DFT results

Q: What does HSE06 hybrid DFT give for Ra2VO2N2H in Pnma?
A: The calculated VBM–CBM gap is 4.41 eV.

Q: What does HSE06 hybrid DFT give for BeF$_{4}$LuO$_{4}$PZn in #8?
A: The calculated VBM–CBM gap is 6.53 eV.

Q: What does r²SCANh give for InLi$_{3}$Mo$_{8}$O$_{32}$Pr$_{4}$ in #5 (remark: 4f levels left out)?
A: The calculated VBM–CBM gap is 1.55 eV.

Task: estimate the HSE06 hybrid DFT result for SiC in P-3m1.
Answer: calculated VBM–CBM gap 2.47 eV
Experimentally, SiC (6H, P63mc) has a band gap of 3.0 eV (UV-Vis-NIR transmission).

Task: estimate the DD-RSH-CAM result for H$_{7}$K$_{2}$Si$_{2}$ in #146.
Answer: calculated VBM–CBM gap 5.04 eV

Task: estimate the r²SCAN+rVV10 result for BiS2 in C2/m.
Answer: calculated VBM–CBM gap 1.09 eV
Measurements on BiS2 (monoclinic high-pressure phase, C2/m) find a band gap of 1.1 eV (powder, UV-Vis-NIR spectroscopy).

Q: What does HSE06 hybrid DFT give for Al3BN4 in Pmn21?
A: The calculated VBM–CBM gap is 5.79 eV.

Q: What does HSE06 hybrid DFT give for CuGaS$_{3}$SeSn in #1?
A: The calculated VBM–CBM gap is 2.02 eV.

Q: What does r2SCAN meta-GGA give for Al$_{3}$LaO$_{9}$Y$_{2}$ in #62?
A: The calculated VBM–CBM gap is 5.53 eV.

Task: estimate the HSE06 hybrid DFT result for Be$_{3}$Cl$_{3}$PS$_{2}$Si in #42.
Answer: calculated VBM–CBM gap 4.07 eV

Q: What does r2SCAN meta-GGA give for AcBaNO$_{3}$Si in #14?
A: The calculated VBM–CBM gap is 3.50 eV.

Q: What does HSE06 hybrid DFT give for La4Ti3O12 in R-3?
A: The calculated VBM–CBM gap is 4.65 eV.
In the lab, it shows a band gap of 3.9 eV (powder, diffuse reflectance).

Q: What does r2SCAN meta-GGA give for Au$_{2}$Ir$_{4}$KLu$_{2}$Sc$_{3}$ in #123?
A: The calculated VBM–CBM gap is 0.00 eV.

Q: What does HSE06 hybrid DFT give for Bi2CdSe4 in Fd-3m?
A: The calculated VBM–CBM gap is 0.97 eV.

Task: estimate the r²SCANh result for As$_{2}$Ca$_{3}$In$_{3}$Mg$_{3}$SbSi$_{3}$ in #157.
Answer: calculated VBM–CBM gap 1.02 eV

Q: What does HSE06 hybrid DFT give for WMoO6 in P21/m?
A: The calculated VBM–CBM gap is 2.89 eV.

Task: estimate the r2SCAN meta-GGA result for AlNb$_{4}$O$_{14}$SiSr$_{3}$Y in #4.
Answer: calculated VBM–CBM gap 1.79 eV

Q: What does HSE06 hybrid DFT give for Sr2CuSF3 in P4/nmm?
A: The calculated VBM–CBM gap is 2.98 eV.

Q: What does r2SCAN meta-GGA give for HoPd2Sn in Fm-3m (remark: 4f levels left out)?
A: The calculated VBM–CBM gap is 0.00 eV.

Task: estimate the r²SCAN+rVV10 result for AlVO4 in R-3.
Answer: calculated VBM–CBM gap 3.20 eV

Q: What does HSE06 hybrid DFT give for La$_{3}$SbTe$_{3}$ in #198?
A: The calculated VBM–CBM gap is 1.10 eV.

Task: estimate the r²SCAN+rVV10 result for CuIrK$_{4}$Sn$_{9}$ in #42.
Answer: calculated VBM–CBM gap 0.40 eV

Q: What does r2SCAN meta-GGA give for Ni2GeSi in P21/m?
A: The calculated VBM–CBM gap is 0.00 eV.

Task: estimate the r²SCAN+rVV10 result for Be$_{2}$MgTe$_{3}$ in #9.
Answer: calculated VBM–CBM gap 2.84 eV

Task: estimate the HSE06 with spin-orbit coupling result for SnGe25Si14 in P-4.
Answer: calculated VBM–CBM gap 0.97 eV

Q: What does HSE06+D3 give for PbO in P4/n?
A: The calculated VBM–CBM gap is 2.32 eV.
In the lab, PbO (phase not stated) shows a band gap of 1.9 eV (298 K).

Task: estimate the HSE06 hybrid DFT result for B$_{2}$O$_{4}$Zn in #82.
Answer: calculated VBM–CBM gap 7.05 eV

Q: What does HSEsol give for Al$_{2}$BeO$_{4}$ in #227?
A: The calculated VBM–CBM gap is 8.80 eV.
In the lab, Al2BeO4 (Pnma) shows a band gap of 9.0 eV (single crystal, 300 K, estimate from VUV reflection and luminescence excitation spectra).

Q: What does r2SCAN meta-GGA give for AlFO$_{4}$Sr$_{3}$ in #140?
A: The calculated VBM–CBM gap is 5.05 eV.

Q: What does HSE06 hybrid DFT give for CdI2-type S$_{2}$Si in #164?
A: The calculated VBM–CBM gap is 2.18 eV.

Task: estimate the evGW0 result for chalcopyrite GeMgP$_{2}$.
Answer: calculated VBM–CBM gap 2.40 eV
Experiment gives GeMgP2 (sphalerite, F-43m) a band gap of 2.0 eV.

Q: What does r2SCAN meta-GGA give for Au$_{3}$Be$_{2}$Cu$_{6}$Zn$_{4}$ in #12?
A: The calculated VBM–CBM gap is 0.00 eV.